DFT results

Within PBEsol with the coupling to phonons, MgRh2Tl [Fm-3m] is found to have a γ of 3.91 mJ/(mol K²).
RaPdH3 [I4/mmm] was studied in hybrid DFT (HSE06), where its calculated smallest direct gap equals 1.11 eV and its calculated density equals 7.58 g cm⁻³.
Cu3NbPdTe4 [P-43m] (temperature: 300, bands: hse06, carriers: electrons, doping: 19) was studied in AMSET (r2SCAN's bands fitted to HSE06's, with spin-orbit coupling), where its polar optical phonon scattering rate of electrons in the pure crystal at 300 K equals 9.5 per ps and its AMSET thermopower at n = 10¹⁹ cm⁻³ and T = 300 K equals -507 μV/K.
Sr2CuInO3S [P4/nmm] was studied in DFT (r2SCAN), where its net spin moment equals 0.0 μ_B/atom.
Li3TlCl6 [C2/m] was studied in r2SCAN+rVV10, where its calculated energy gap equals 2.8 eV.
Mg2PdZn [Fm-3m] (wavelength: 633, thickness: 10) was studied in PBEsol, for the best-conducting or the mean polarisation, where its first plasmon energy Ep (best-conducting or mean polarisation) equals 12.56 eV.
Within DFT (r2SCAN), LiYS2 [P3m1] is found to have a largest principal effective mass of holes of 4.19 m₀, an energy separation to the next band at the valence band maximum of 0.00 eV, a minimum direct CB1–CB2 splitting near the CBM of 2.05 eV, a minimum splitting between the top two valence bands near the VBM of 0.00 eV, an absolute CBM offset between spin channels of 0.00 eV and an energy separation between the VBM and the opposite-spin valence band edge of 0.00 eV.
Within at 0 K, r2SCAN, Tl3AsO4 [P6_3] is found to have a maximum clamped Pockels coefficient r^S of 8.54 pm/V, a highest ratio of constant-strain n³r to relative permittivity along the field of 4.60 pm/V and a constant-strain EO figure of merit n³r in the most favorable direction of 78.3 pm/V.
zincblende LiCl was studied in DFT (LDA), where its attenuation length at a wavelength of 30.4 nm from time-dependent DFT equals 571.5 nm, its attenuation length at a wavelength of 58.4 nm from time-dependent DFT equals 14.1 nm, its TDDFT reflectance at 30.4 nm equals 0.16 %, its TDDFT reflectance at 58.4 nm equals 5.3 % and its ratio of the absorption depth at 30.4 nm to that at 58.4 nm equals 40.6.
NaAlTe2 [R-3m] was studied in r2SCAN+rVV10, where its heat of formation equals -0.7 eV atom⁻¹.
Within DFT (r2SCAN), BiInO3 [Pna21] is found to have a net spin moment of 0.0 μ_B/atom.
Within r2SCAN+rVV10, from the Fermi surface, HfReSi [P-62m] is found to have an average plasma frequency ωp of 2.37 eV.
Within r2SCAN+rVV10, NiAs-type ScTe [P63/mmc] is found to have a heat of formation of -1.4 eV atom⁻¹.
Within hybrid DFT (HSE06), KCl2F [R3m] (remark: without LO-TO splitting) is found to have a highest optical phonon frequency at Γ of 436 cm^-1.
Within r2SCAN+rVV10, Ca3SnN [Pnma] (wavelength: 633, thickness: 10) is found to have a minimum plasma frequency over polarization directions of 0.27 eV, a ratio of the two largest principal plasma energies (smaller/larger) of 0.05, an optical transmission window width above the lowest-energy plasmon of 0.01 eV, an optical reflectivity at a wavelength of 633 nm of 36 %, a quasi-static Q_LSPR (−ε1/ε2) at 633 nm of 0.00 and a perceptual lightness L* of 71.
Na3InO2F2 [R-3m] was studied in DFT (r2SCAN), where its calculated density equals 4.31 g cm⁻³, its energy relative to competing phases equals 0 meV atom⁻¹ and its E_coh per atom equals 4.05 eV atom⁻¹.
Within r2SCAN+rVV10, K2TlSbO3 [R3] is found to have a heat of formation of -1.5 eV atom⁻¹.
Within r2SCAN+rVV10, BaB2P4 [C2] is found to have a net spin moment of 0.0 μ_B/atom.
Na2MgSi [P6_3/mmc] was studied in DFT (r2SCAN), where its calculated density equals 1.74 g cm⁻³, its energy relative to competing phases equals 5 meV atom⁻¹ and its E_coh per atom equals 2.22 eV atom⁻¹.
YI3 [R-3] was studied in r2SCAN+rVV10, where its energy per unit area required to peel a layer from the bulk equals 10.7 meV Å⁻².
Na6CdO4 [P4_2/nmc] was studied in DFT (r2SCAN), where its atomic volume equals 14 Å³/atom.
Within r2SCAN+rVV10, from the optical spectrum, BaMg4Pt [Cmcm] is found to have a plasma frequency ωp of the free electrons of 3.69 eV.
ThO [Fm-3m] was studied in DFT (r2SCAN), where its atomic volume equals 16 Å³/atom.
RaBaN2H2 [P4mm] was studied in DFT (PBEsol), where its net spin moment equals 0.0 μ_B/atom.
Within r2SCAN+U, Cs2LiCoF6 [P-3m1] is found to have a fraction of the lattice thermal conductivity from wave-like tunneling at 300 K in r2SCAN with a Hubbard U correction of 9 %, an average frequency-normalised phonon broadening at 300 K at the r2SCAN+U level of 3.6 %, a four-phonon scattering fraction for heat-carrying modes at 300 K from the Boltzmann transport equation with r2SCAN+U of 22 %, a r2SCAN+U Boltzmann-transport lattice thermal conductivity κl along the highest-κ direction at 300 K of 2.45 W m-1 K-1, a thermal-conductivity-weighted median phonon mean free path Λ50 at 300 K (Boltzmann transport, r2SCAN with Hubbard U) of 6.9 nm and an average κL at 300 K without isotope scattering (r2SCAN+U, phonon BTE) of 1.60 W m-1 K-1.
Within r2SCAN+rVV10, NaAlBr4 [I-42m] is found to have a lowest optical phonon frequency of 38 cm^-1, a highest zone-centre phonon wavenumber with the longitudinal-optical (LO) correction of 431 cm^-1 and a ν(Na) for oscillation in unison with its own images of 100 cm^-1.
Ba3SrNb2O9 [P-3m1] was studied in the Bethe-Salpeter equation (on r2SCAN's bands), where its energy of the lowest singlet exciton relative to the lowest triplet equals 151.8 meV, its lowest singlet exciton binding energy from the Bethe–Salpeter equation equals 0.861 eV, its E(first bright exciton) − E(S1) equals 161 meV and its E(first non-dark singlet) − E(S1) equals 161 meV.
MgMn3S4 [Pm-3m] was studied in r2SCAN, averaged at 300 K, where its direction-averaged hole mass equals 0.55 m₀.
Cd2PCl2 [P2_1/c] was studied in hybrid DFT (HSE06), where its calculated energy gap equals 2.4 eV.
Within r2SCAN+D4, HgTe [P3_221] is found to have an atomic volume of 31 Å³/atom. Experiment gives HgTe (F-43m) a volume of 33.50 Å³/atom (diffraction).
Within DFT (r2SCAN), EuPaS4 [I4_1/amd] is found to have an atomic volume of 23 Å³/atom.
Y2RhIn8 [P4/mmm] was studied in DFT (r2SCAN), where its net spin moment equals 0.0 μ_B/atom.